DFT results

When V2Zn3 (P-1) is calculated with r2SCAN (remark: doubtful), the volume is 13.7 Å³/atom. When Al2BiSbO8 (Immm) is calculated with SOGGA11, the volume is 10.9 Å³/atom. When Mo2Ag2Cu (I4mm) is calculated with PET-OMat-S (machine-learned potential), the volume is 15.5 Å³/atom. We ran r2SCAN on KSbS (P21/m) and found that its volume is 35.2 Å³/atom. We ran rev-vdW-DF2 on nitrogen (N) (Immm) (under an applied pressure of 3 GPa) and found that its volume is 15.2 Å³/atom. When YTaAs (I4/mmm) (+1.5% biaxial strain in the (001) plane) is calculated with MS-B86bl, the volume is 20.8 Å³/atom. We ran HSE06 on YAgTe2 (P-3m1) and found that its volume is 28.9 Å³/atom. When Mn2Pb3Se2Te3 (R3m) is calculated with revPBE0 (remark: not the ground state), the volume is 29.3 Å³/atom. When lanthanum dibromide (LaBr2) (R3m) (under biaxial strain of +2.4% in the (0001) plane) is calculated with r2SCAN+D4, the volume is 35.2 Å³/atom. In the lab, unstrained LaBr2 (P63/mmc) shows a volume of 33.71 Å³/atom (diffraction). We ran vdW-DF on CsLiS (R-3m) and found that its volume is 32.6 Å³/atom. We ran HSE06 on AgBiOSe (P4/nmm) (+3% biaxial strain in the (110) plane) and found that its volume is 19.8 Å³/atom. When MnGa2 (P4/mmm) is calculated with PET-OMat-S (machine-learned potential), the volume is 16.1 Å³/atom. When ZnCdSe2 (Cmmm) is calculated with Stillinger-Weber (force field), the volume is 27.5 Å³/atom. When BiSbSe3 (Pmn21) is calculated with rVV10, the volume is 29.3 Å³/atom. We ran optPBE-vdW on MgAgIn (F-43m) and found that its volume is 23.8 Å³/atom. We ran PBEsol on Ba3S2Te (P-3m1) and found that its volume is 34.8 Å³/atom.